DFT results

Ge5Si7 (space group P3m1) ([1-100] axis strained uniaxially by -2%) was studied in PBEsol, where its lattice constant a equals 3.847 Å, its lattice constant c equals 19.36 Å, its density equals 3.696 g/cm³, its mean distance to the nearest neighbour equals 2.373 Å, its shortest distance from Si to its first shell of neighbours equals 2.355 Å and its longest distance from Si to its first shell of neighbours equals 2.413 Å.
Within PBE+U, TaSbO5 (space group C2/m) is found to have a mean electron mass of 0.40 electron masses.
In2SbCl (space group Pmn21) was studied in PBEsol, where its lattice constant a equals 4.522 Å, its lattice constant b equals 9.245 Å, its lattice constant c equals 5.496 Å, its density equals 5.591 g/cm³, its mean distance to the nearest neighbour equals 2.703 Å and its shortest distance from In to its first shell of neighbours equals 2.596 Å.
ZrSiS4 (space group R-3m) was studied in LAK (remark: doubtful: it includes the strain energy of another functional's geometry), where its energy of formation equals -0.5 eV per atom.
Within PET-OMat-S (machine-learned potential), Ta3CN2 (space group Amm2) (under biaxial strain of -2.4% in the (001) plane) is found to have a volume of 11 Å³ per atom.
NaZnAs (space group P4/nmm) was studied in r²SCAN, where its lowest optical phonon at the zone centre (negative if imaginary) equals 76.17 cm⁻¹.
Within PBE, fcc Fe (space group Fm-3m) (remark: not the ground state; doubtful) is found to have a bulk modulus of 216 GPa. When it is measured, the bulk modulus is 127 GPa (fcc, zero-pressure value from linear pressure fit, synchrotron X-ray diffraction).
rock-salt titanium nitride ([111] axis strained uniaxially by +1.6%) was studied in PBEsol, where its volume equals 9 Å³ per atom. In experiments on unstrained TiN (Fm-3m), the volume is 9.51 Å³/atom (diffraction).
CsP4F13 (space group I-4) was studied in SevenNet-l3i5 (machine-learned potential), where its energy of formation equals -2.4 eV per atom.
Within non-SCC DFTB (tight binding), 4H-silicon carbide (space group P63mc) (+2.25% biaxial strain parallel to (0001), zero out-of-plane strain) is found to have an energy relative to the unstrained cell of 15.48 meV/atom and a mean in-plane stress, positive in tension of 9.322 GPa.
Within rigid-ion Morse (force field), SrFe2TiO6 (space group R3) is found to have a bulk modulus of 167 GPa.
BaSnS2 (space group P21/c) ([010] axis strained uniaxially by +2%) was studied in MACE-MPA-0 (machine-learned potential), where its energy relative to the unstrained cell equals 1.185 meV/atom and its uniaxial stress, positive in tension equals 0.610 GPa.